Benchmark for LiCaAu (Pnma)

Band gap
- lab: 0 eV (metallic, no gap)
- calculated, DFT (r2SCAN): 0.00 eV